Compound & Symmetry & Case & observed & Theory & Remark & Result \\
\hline
In2BSb3 & Imm2 & - & - & PBE+D3(BJ) & - & DOS within ~0.2 eV of E$_F$ 0.081 states/eV per atom \\
B1 lead(II) selenide & - & -1% biaxial strain parallel to (111) & - & GFN1-xTB (tight binding) & - & strain-induced change in total energy 1.429 meV per atom; direction-averaged in-plane stress σ$_{ip}$ (positive for tension) -0.895 GPa \\
TiWNi$_2$ & P4/mmm & using the TiWRu$_2$ cell parameters & - & WC & - & calculated energy band gap 0.0 eV \\
Pb$_2$HfTiO$_6$ & I4mm & - & - & DFT-PBEsol & without LO-TO splitting & highest phonon wavenumber at q = 0 (without LO–TO splitting) 807 cm⁻¹ \\
SnWO$_5$ & I4mm & - & - & DFT-r2SCAN & doubtful: it includes the strain energy of another functional's geometry & heat of formation -1.8 eV per atom \\
Cs$_2$ZrCl$_3$I$_3$ & R3m & - & - & DFT-PBE & without LO-TO splitting & highest phonon wavenumber at q = 0 (without LO–TO splitting) 306 cm⁻¹ \\
SnReSe$_4$ & P3m1 & - & - & rev-vdW-DF2 & - & magnetization M 0.1 Bohr magnetons per atom \\
zinc(II) oxide & F-43m & - & band gap 3.27 eV (zinc blende) & B3LYP & - & calculated minimum direct energy gap 2.676 eV \\
h-magnesia & P6$_3$/mmc & -0.8% biaxial strain parallel to (11-20) & unstrained MgO (Fm-3m): volume 9.28 Å³/atom (77 K, diffraction) & DFT-PBE & - & volume per atom 11 Å^3/atom \\
hexagonal Gd2O3 & P-3m1 & - & Gd2O3 (cubic, Ia-3): band gap 5.4 eV & DFT-PBEsol & - & calculated energy band gap 3.0 eV \\
1T-Li$_2$MnO$_2$ & - & uniaxially strained by +1% along [0001] & - & DFT (LDA) & - & largest local magnetic moment (spin contribution) 4.286 μ_B \\
CrTaS$_2$Se$_2$ & P3m1 & ε$_{biax}$ = +1.5% in the (0001) plane, all other strains zero & - & rev-vdW-DF2 & - & DOS within ~0.2 eV of E$_F$ 0.571 states/eV per atom; strain-induced change in total energy 5.683 meV per atom; direction-averaged in-plane stress σ$_{ip}$ (positive for tension) 3.148 GPa \\
HfVNb$_2$N$_4$ & P2/m & - & - & DFT-r2SCAN & doubtful: it includes the strain energy of another functional's geometry & heat of formation -1.3 eV per atom \\
NbSiC$_2$ & P6$_3$mc & - & - & MACE-MPA-0 (machine-learned potential) & - & C44 53.93 GPa \\
HfNbZrTiO$_8$ & I-4 & +3.6% biaxial strain parallel to (001) & - & DFT-PBE & - & length of lattice vector a 5.221 Å; lattice parameter c 10.27 Å; calculated density 6.392 g/cm^3; ⟨d$_{NN}$⟩ 1.988 Å; shortest O–neighbor distance in the first coordination shell 1.934 Å; d$_{max}$ from O to its first coordination shell 2.266 Å \\
Li2LaPb & Fm-3m & - & - & DFT-PBE & - & DOS within ~0.2 eV of E$_F$ 0.410 states/eV per atom; average Fermi velocity 5.668 10⁵ m/s; G$_H$ 24.67 GPa; Young's modulus (Voigt–Reuss–Hill average) 61.37 GPa; C11 77.45 GPa; C12 21.11 GPa \\
SnSi$_5$C$_6$ & C2 & +0.8% biaxial strain parallel to (100) & - & SevenNet-0 (machine-learned potential) & - & volume per atom 12 Å^3/atom \\
MgSiS$_3$ & - & 2D sheet & - & DFT-PBE & - & ⟨d$_{NN}$⟩ 2.376 Å; z$_{max}$ − z$_{min}$ of the atomic positions 6.072 Å; length of lattice vector a 3.467 Å; S-site bond distance averaged over the first neighbor shell 2.530 Å \\
BYNO & P4/mmm & - & - & DFT-PBEsol & - & conduction-band effective mass 0.69 m0 \\
WO3 & Ama2 & on the lattice of CrO3 & - & PBE+D3(BJ) & - & ⟨d$_{NN}$⟩ 1.766 Å; average distance from the W site to its 4 nearest neighbors 1.802 Å \\
BaMnIn$_4$O$_8$ & Imm2 & - & - & PBE+U & - & volume per atom 17 Å^3/atom \\
YAl$_6$InN$_8$ & C2/m & pressure: 12 GPa & - & DFT (LDA) & - & m$_h$* (harmonic average over directions) 0.688 m0 \\
NaAuSe & P4/nmm & - & - & DFT (LDA) & - & lowest zone-center optical phonon frequency (negative if imaginary) -49.85 cm⁻¹ \\
InAlS$_3$ & Cm & uniaxially strained by -3% along [010] & - & PBE+D3(BJ) & - & ε(0) 21 \\